Simulation summary

Task: estimate the GGA-PBEsol result for BaSrCaFeS6 (P42/mmc).
Answer: E$_{form}$ -1.18 eV atom⁻¹

Q: What does TM give for Ru$_2$CoNiAl$_4$ (P4mm)?
A: The E$_{form}$ is -0.64 eV atom⁻¹.

Q: What does MACE-MPA-0 (machine-learned potential) give for IrCuAl (Imma)?
A: The E$_{form}$ is -0.16 eV atom⁻¹.

Task: estimate the r²SCAN result for W$_3$Ni$_4$ (I4/mmm).
Answer: E$_{form}$ 0.09 eV atom⁻¹

Task: estimate the GGA-PBEsol result for Y2Rh6Al3B (P-6m2).
Answer: E$_{form}$ -0.79 eV atom⁻¹

Task: estimate the PET-OMAD-S (machine-learned potential) result for La$_6$TiNbBi$_{10}$ (P-31m).
Answer: E$_{form}$ -0.72 eV atom⁻¹

Q: What does HSE give for Zr$_4$Ti$_2$NbBi (Amm2)?
A: The E$_{form}$ is -0.05 eV atom⁻¹.

Q: What does rVV10 give for Sn$_2$GeZnSe$_4$ (Pm)?
A: The E$_{form}$ is -0.41 eV atom⁻¹.

Q: What does MACE-MPA-0 (machine-learned potential) give for Fe$_3$MnNi$_8$ (C2/m)?
A: The E$_{form}$ is -0.06 eV atom⁻¹.

Q: What does WC give for Bi$_2$InS$_4$I (C2/m) (remark: doubtful: it includes the strain energy of another functional's geometry)?
A: The E$_{form}$ is -0.52 eV atom⁻¹.

Q: What does HSE give for HfFeAl$_5$ (P4/mmm) (remark: doubtful: it includes the strain energy of another functional's geometry)?
A: The E$_{form}$ is -0.23 eV atom⁻¹.

Q: What does OFR2 give for ordered YHf$_{0.5}$Ti$_{0.5}$Zn$_6$ (P-6m2) (remark: doubtful: it includes the strain energy of another functional's geometry)?
A: The E$_{form}$ is -0.23 eV atom⁻¹.

Task: estimate the PET-OMat-S (machine-learned potential) result for FeCoGa (P3m1).
Answer: E$_{form}$ -0.18 eV atom⁻¹

Task: estimate the MACE-MPA-0 (machine-learned potential) result for LiC$_2$S$_2$ (C2/m) (remark: doubtful: it relaxed to a cell whose proportions differ from the given one's by over 8%).
Answer: E$_{form}$ -0.17 eV atom⁻¹

As measured, PdF2 (P42/mnm) has a formation enthalpy of -495 kJ/mol, or -1.71 eV per atom (at 298 K, by solution calorimetry).
Q: What does DFT-LDA give for rutile-type PdF2 (P42/mnm) (started as rutile)?
A: The E$_{form}$ is -1.16 eV atom⁻¹.

Q: What does rev-vdW-DF2 give for Sc$_3$Pd$_2$Sn$_4$ (P-6)?
A: The E$_{form}$ is -0.53 eV atom⁻¹.